Calculated properties

[DFT-PBEsol] tetragonal MgY2Pd3 (space group P4/mmm): single-crystal elastic constant C44 = 39.06 GPa, Poisson's ratio from the Hill-averaged bulk and shear moduli = 0.336, polycrystalline longitudinal sound velocity = 4.431 km s⁻¹, transverse elastic wave velocity in the polycrystal = 2.204 km s⁻¹, Debye temperature from elastic constants = 275.3 K
[rev-vdW-DF2] 1T-hafnium diselenide (space group P-3m1): atomic volume = 24.8 Å³/atom
[DFT (r2SCAN)] nickeline (nickel arsenide) (space group P63/mmc): atomic volume = 14.1 Å³/atom [expt.: volume 14.07 Å³/atom (diffraction)]
[SevenNet-0 (machine-learned potential)] EuTaS4 (space group C2/c): bulk modulus K = 41 GPa
[DFT (r2SCAN)] orthorhombic plutonium (Pu) (space group Fddd), +1.2% equibiaxial strain in (010) (remark: doubtful): unit cell dimension a = 3.658 Å, lattice constant c = 6.945 Å
[hybrid DFT (HSE06)] rhombohedral Na2MgHgF6 (space group R3), 100% unlike-species pairs, R3 ordering: atomic volume = 13.5 Å³/atom
[PBEsol+DMFT] gamma′-tetracobalt nitride, P = 16 GPa: largest long-lived d-shell local moment in the paramagnetic state = 1.635 Bohr magnetons, largest instantaneous d-shell moment m_inst = 1.877 Bohr magnetons
[DFT-PBEsol] rhombohedral Nb2AuAl3 (space group R-3m) (remark: without LO-TO splitting): highest optical phonon frequency at Γ = 534 cm⁻¹
[DFT (r2SCAN)] triclinic HfNbTaTiC4 (space group P-1): unit cell dimension a = 5.484 Å, lattice parameter b = 6.333 Å, lattice constant c = 6.334 Å, volumetric mass density = 10.13 g/cc, mean distance to the closest neighbouring atom = 2.220 Å, smallest first-neighbour distance of hafnium = 2.269 Å
[DFT (LDA)] hexagonal tungsten carbide (space group P-6m2), -1.5% [11-20] uniaxial strain: computed E_g = 0.00 eV [expt.: unstrained WC (P-6m2): band gap 0 eV (a metal, no gap)]
[DFT-PBEsol] orthorhombic TaGa2O4 (space group Imma): atomic volume = 13.8 Å³/atom
[DFT-PBEsol] orthorhombic silver copper sulfide (AgCuS) (space group Cmcm), -3% equibiaxial strain in (001): atomic volume = 17.1 Å³/atom [expt.: unstrained AgCuS (Cmcm): volume 18.00 Å³/atom (diffraction)]
[hybrid DFT (HSE06)] monoclinic Pb3Zn4Te7 (space group Cm): computed E_g = 1.37 eV
[DFT-PBEsol] tetragonal RuFe8 (space group I4/mmm) (remark: doubtful): formation energy = 0.08 eV/atom
[DFT-PBEsol] rhombohedral CdMn3Se2Te2 (space group R3m), P = 1 GPa (remark: not the ground state): atomic volume = 27.5 Å³/atom
[r²SCAN-L] trigonal ZrNbC (space group P-3m1), P = 10 GPa: DOS near E_F (about ±0.4 eV) = 0.688 states/eV per atom
[DFT-PBEsol] monoclinic W5Mo7 (space group P2/m), under biaxial strain of +2% in the (001) plane, other dimensions fixed: R(589 nm) = 59.64 %, 589 nm extinction coefficient = 3.819, 193 nm refractive index = 0.829, 193 nm extinction coefficient = 3.132
[DFT-PBEsol] CsClF6 (space group R-3m) (remark: doubtful): CBM effective mass = 2.37 mₑ
[rev-vdW-DF2] trigonal YHBrI (space group P-3m1): single-crystal elastic constant C33 = 31.06 GPa, single-crystal elastic constant C44 = 6.93 GPa, Poisson's ratio from the Hill-averaged bulk and shear moduli = 0.244
[MACE-MPA-0 (machine-learned potential)] monoclinic iron(III) niobate (space group P2/c), -2% equibiaxial strain in (001): atomic volume = 11.2 Å³/atom [expt.: unstrained FeNbO4 (P2/c): volume 10.82 Å³/atom (diffraction)]
[PET-MAD-S 1.6 (machine-learned potential)] tetragonal HfPd2Cu (space group P4/mmm): single-crystal elastic constant C44 = 66.53 GPa, Poisson's ratio from the Hill-averaged bulk and shear moduli = 0.314, polycrystalline longitudinal sound velocity = 4.459 km s⁻¹, transverse elastic wave velocity in the polycrystal = 2.321 km s⁻¹, Debye temperature from elastic constants = 312.4 K
[PET-MAD-S 1.6 (machine-learned potential)] tetragonal Ta2TiNb12 (space group I4/m), -1.5% [001] uniaxial strain: energy relative to the unstrained structure = 0.867 meV atom⁻¹, applied uniaxial stress (σ > 0 for tension) = -1.027 GPa
[MACE-MPA-0 (machine-learned potential)] CaCoIn (space group Pnma), on the lattice of CaRhIn: polycrystalline shear modulus in the Voigt-Reuss-Hill approximation = 23.21 GPa, Hill-averaged Young's modulus = 58.29 GPa, Poisson's ratio from the Hill-averaged bulk and shear moduli = 0.256, polycrystalline longitudinal sound velocity = 3.663 km s⁻¹, transverse elastic wave velocity in the polycrystal = 2.098 km s⁻¹, Debye temperature from elastic constants = 246.0 K
[DFT (r2SCAN)] TaIr3 (space group R-3m): bulk modulus K = 350 GPa